rVV10 predicts that a sheet of PbMnBr4 (P2/m) (3 layers) has a maximum site-projected spin moment of 4.531 μB.
DFT-r2SCAN gives the Ga₂MnO₄(110) surface (C2/m, monoclinic) (5.7-Å-thick slab) (remark: not the ground state) a maximum site-projected spin moment of 4.219 μB.
DFT-PBEsol gives a neutral Cl-on-Cu antisite in H4CuBO4Cl (P4/n) (44-atom cell) a maximum site-projected spin moment of 0.688 μB.
DFT-r2SCAN gives the point defect Sb_Sn (6-fold site) in Sn₂Co₃ (C2/m, monoclinic) (1 out of 12) a maximum site-projected spin moment of 1.632 μB.
DFT-PBEsol predicts that MnK₄Br₆ (R3̄c, rhombohedral) has a maximum site-projected spin moment of 4.487 μB.
DFT-r2SCAN predicts that the point defect Ni_V in VMgO₃ (Cmcm, orthorhombic) (doped with 25% nickel) (remark: doubtful) has a maximum site-projected spin moment of 1.849 μB.
r2SCAN+rVV10 predicts that TaFeSr₂O₆ (Fm3̄m, cubic) (remark: not the ground state) has a maximum site-projected spin moment of 4.072 μB.
HSE03 gives vanadium incorporated on the Ta sublattice in Pt₂TaSe₆ (P3̄m1, trigonal) (1 out of 4) a maximum site-projected spin moment of 2.442 μB.
DFT-r2SCAN predicts that the point defect W_Si in ZnSiO₃ ilmenite (1 out of 8) (remark: doubtful: the result may have an error that comes from the set-up or the analysis) has a maximum site-projected spin moment of 1.067 μB.
DFT-PBEsol gives the IrCs₄O₄(010) surface (C2/m, monoclinic) (13.3-Å-thick slab) a maximum site-projected spin moment of 1.069 μB.
HISS predicts that Mn₃Ag₄Te₈ (R3̄m, rhombohedral) has a maximum site-projected spin moment of 4.430 μB.
mTASK gives a neutral Cs vacancy in CsKNa2Te2 (P4mm) (24-atom cell) a maximum site-projected spin moment of 0.088 μB.
HISS predicts that In₂Co₃O₈ (C2/m, monoclinic) has a maximum site-projected spin moment of 0.233 μB.
HISS predicts that Fe4Pt5Ni (P4/mmm) (remark: doubtful: the cells may be in different spin or electronic states, so their differences needn't come from the stated change) has a maximum site-projected spin moment of 3.437 μB.
DFT-PBEsol gives NiLa₂GeO₆ (C2/m, monoclinic) (remark: not the ground state) a maximum site-projected spin moment of 1.550 μB.
BEEF-vdW predicts that NiCN₂ (Cmcm, orthorhombic) has a maximum site-projected spin moment of 1.161 μB.
DFT-HSE06 gives the V₂BaF₆(112̄0) surface (P3̄1m, trigonal) (8.3-Å-thick slab) (remark: not the ground state) a maximum site-projected spin moment of 2.446 μB.
r2SCAN+rVV10 predicts that NiC₄N₆ (P4₂/mnm, tetragonal) has a maximum site-projected spin moment of 1.678 μB. Measurements on NiC4N6 (Pnnm) find an ordered moment of 2.21 μB (for Ni, neutron powder diffraction).
sX-LDA predicts that MnCo₄AgTe₅Se₃ (Cm, monoclinic) has a maximum site-projected spin moment of 4.550 μB.
DFT-HSE06 gives VAl₃O₆ (Cm, monoclinic) a maximum site-projected spin moment of 1.861 μB.
DFT-HSE06 predicts that Y substituting for Ca in Ca2Al2O5 (Ima2) (1 in 8) (remark: doubtful: the result may have an error that comes from the set-up or the analysis) has a maximum site-projected spin moment of 0.058 μB.
mTASK predicts that a neutral O interstitial in NaFeAlH6 (P312) (72-atom cell) (remark: doubtful: the cell's symmetry or starting geometry may have kept it from a lower structure) has a maximum site-projected spin moment of 0.381 μB.
HSE12 predicts that the Mo₂FeKO₈(101̄0) surface (P3̄m1, trigonal) (9.8-Å-thick slab) has a maximum site-projected spin moment of 3.199 μB.
DFT-HSE06 gives the MnGe₄Se₅(110) surface (I4, tetragonal) (12.3-Å-thick slab) a maximum site-projected spin moment of 4.472 μB.
DFT-PBEsol predicts that the VUC₂(100) surface (Pnma, orthorhombic) (8.3-Å-thick slab) (remark: doubtful: differences from other cells or methods may come from unequal k-meshes, smearings or other settings) has a maximum site-projected spin moment of 1.285 μB.
BLYP predicts that BaMnCO3F2 (P63/m) has a maximum site-projected spin moment of 4.551 μB.
PBEsol+SOC predicts that CoFCl (P2₁/m, monoclinic) has a maximum site-projected spin moment of 2.573 μB and a max. abs. orbital moment on a single atom of 0.218 μB.
PBEsol+SOC gives CrZnScO₄ (Imma, orthorhombic) a maximum site-projected spin moment of 2.688 μB and a max. abs. orbital moment on a single atom of 0.034 μB.
HSE12s gives the VK₂Cl₃F(010) surface (Immm, orthorhombic) (9.8-Å-thick slab) (remark: not the ground state) a maximum site-projected spin moment of 2.447 μB.
HSE12s predicts that Cu substituting for Cd (site 2 of 3) in MgCd7O8 (P3m1) (1 in 21) has a maximum site-projected spin moment of 0.848 μB.
DFT-r2SCAN gives FeVSb (P6₃/mmc, hexagonal) (remark: doubtful) a maximum site-projected spin moment of 2.146 μB.
r2SCAN+rVV10 gives the point defect Rh_Pt in PtSr₂H₄ (I4/mmm, tetragonal) (1 out of 5) (remark: doubtful: differences from other cells or methods may come from unequal k-meshes, smearings or other settings) a maximum site-projected spin moment of 0.602 μB.